Computed values

Ba$_2$Sr$_2$InGa$_3$Al$_4$ (space group I4mm, No. 107); LDA+U+SOC; average DOS within approximately ±0.4 eV of the Fermi level 0.372 states/eV per atom
LaNi2Ge2 (space group I4/mmm); PBEsol; softest optical mode frequency at q = 0 (negative if unstable) 20.83 1/cm
ZrTa$_2$Ga$_4$ (space group I4/mmm, No. 139); optB88-vdW; theoretical band gap 0.00 eV
In$_3$BiTe$_4$ (space group I4/mmm, No. 139); r2SCAN+SOC; V/N 31.7 Å³ per atom
In$_3$Li (space group Pm-3m, No. 221); PBEsol; heat of formation -0.17 eV per atom
Al$_2$STe$_2$ (space group I4$_1$md, No. 109); PBEsol (remark: without LO-TO splitting); highest phonon wavenumber at q = 0 (without LO–TO splitting) 460 1/cm
BaSr$_2$Bi$_2$ (space group P-3m1, No. 164); HSE06; softest optical mode frequency at q = 0 (negative if unstable) 50.48 1/cm
anatase-type zirconia (space group I4$_1$/amd, No. 141), -1.2% biaxial strain in the (110) plane; r²SCAN (remark: without LO-TO splitting); highest phonon wavenumber at q = 0 (without LO–TO splitting) 627 1/cm; vs lab value: unstrained ZrO2 (monoclinic, P21/c): highest zone-centre phonon = 757 cm⁻¹ (highest Raman-active mode, Raman spectroscopy)
ordered Sn$_3$Te$_{0.5}$Se$_{1.5}$ (space group Amm2, No. 38); SCAN (remark: doubtful: it includes the strain energy of another functional's geometry); heat of formation -0.04 eV per atom
ordered AgI$_{0.25}$Cl$_{0.75}$ (space group Pm-3m, No. 221); vdW-DF-cx (remark: doubtful: it includes the strain energy of another functional's geometry); mixing energy relative to AgCl and AgI in the Fm-3m structure 16.70 meV per atom
LaNi2P2 (space group I4/mmm), at 2.5 GPa; MS0; average DOS within approximately ±0.2 eV of the Fermi level 0.355 states/eV per atom
BiAsS$_3$ (space group Pmn2$_1$, No. 31); HSE06+D3(BJ) (remark: doubtful: it includes the strain energy of another functional's geometry); mixing energy relative to As$_2$S$_3$ and Bi$_2$S$_3$ in the Pnma structure 48.83 meV per atom
RbTlO$_2$ (space group R-3m, No. 166), on the lattice of RbLaO2; LAK; effective mass of electrons 0.27 mₑ
RbCdBiF6 (space group P312); r²SCAN (remark: doubtful); directionally averaged hole effective mass (harmonic mean) 6.586 mₑ
MgNb$_2$Rh$_3$ (space group P4/mmm, No. 123); r²SCAN; ρλ product along [001] 11.01 10⁻¹⁶ Ω m²
CsNdO2 (space group R-3m), at 4 GPa; PBEsol; V/N 18.3 Å³ per atom; vs lab value: CsNdO2 (P63/mmc) at ambient pressure: volume = 20.03 Å³/atom (diffraction)
Y$_2$TiRh$_3$ (space group P4/mmm, No. 123); PET-OMat-S (machine-learned potential); Voigt–Reuss–Hill shear modulus 48.03 GPa; polycrystalline Young's modulus (Hill) 128.1 GPa; single-crystal elastic constant C11 211.6 GPa; single-crystal elastic constant C12 71.16 GPa; single-crystal elastic constant C13 92.17 GPa; single-crystal elastic constant C33 219.1 GPa
MgTe$_2$ (magnesium ditelluride) (space group Pnnm, No. 58); PBEsol; Debye temperature Θ$_D$ from the average sound velocity 185.5 K
K2ZnZrS4 (space group P2/m); LDA; directionally averaged hole effective mass (harmonic mean) 0.529 mₑ; Voigt–Reuss–Hill shear modulus 25.25 GPa; polycrystalline Young's modulus (Hill) 65.85 GPa; ν$_{VRH}$ 0.304; polycrystalline longitudinal sound velocity 5.038 km/s
Ta$_2$Mo$_2$GeSi (space group P4mm, No. 99); r2SCAN-L; average DOS within approximately ±0.2 eV of the Fermi level 0.722 states/eV per atom
ZrNiCuAl (space group P-6m2); PET-OMat-S (machine-learned potential); Debye temperature Θ$_D$ from the average sound velocity 402.9 K
Cd$_5$SnS$_5$Te (space group P3m1, No. 156), on the lattice of Pb5SnS5Te; MACE-MPA-0 (machine-learned potential) (remark: without LO-TO splitting); highest phonon wavenumber at q = 0 (without LO–TO splitting) 257 1/cm
GePbS$_4$ (space group I-4, No. 82); HSE06; theoretical direct band gap 2.342 eV; directionally averaged hole effective mass (harmonic mean) 0.690 mₑ
Cu$_3$AsS$_4$ (space group P-43m, No. 215); HSE12 (remark: doubtful); theoretical band gap 0.56 eV; vs lab value: Cu3AsS4 (Pmn21): band gap = 1.24 eV
A15 V$_3$Pt, +1.6% biaxial strain in the (001) plane; HSE06; softest optical mode frequency at q = 0 (negative if unstable) 109.8 1/cm
27R-silicon carbide, +3% uniaxial strain along [1-100], other dimensions held; MEAM (force field); softest optical mode frequency at q = 0 (negative if unstable) 70.62 1/cm
HgBr$_3$ (space group C2, No. 5); HSE06 (remark: doubtful: it relaxed to a cell whose proportions differ from the given one's by over 8%); theoretical direct band gap 3.257 eV
As2Sb2S3 (space group R-3m); rVV10; D$_{calc}$ 4.773 g/cm³; average nearest-neighbor distance 2.706 angstrom; unit-cell parameter a 3.915 angstrom; lattice parameter c 38.48 angstrom; mean distance between the arsenic site and the 6 closest atoms 2.694 angstrom
Te4As3PI4 (space group P3m1); r2SCAN+D3(BJ); softest optical mode frequency at q = 0 (negative if unstable) 58.33 1/cm
CsSnCO$_3$F (space group P-6m2, No. 187); LDA; effective mass of electrons 0.55 mₑ
Hg$_7$Cu (space group Fmmm, No. 69), on the lattice of Ag7Cu; HSE06 (remark: doubtful); average DOS within approximately ±0.2 eV of the Fermi level 0.307 states/eV per atom
SnGe$_2$SiTe$_8$ (space group P-4, No. 81); optB88-vdW (remark: doubtful: it relaxed to a cell whose proportions differ from the given one's by over 8%); theoretical direct band gap 0.234 eV